Computed values

At the vdW-DF3-opt2 level, cubic Laves phase LuFe<sub>2</sub> shows a spin moment of Lu of 0.22 μB and a spin moment of Fe of 1.68 μB. When it is measured, the ordered moment is 1.7 μB (for Fe, by neutron diffraction).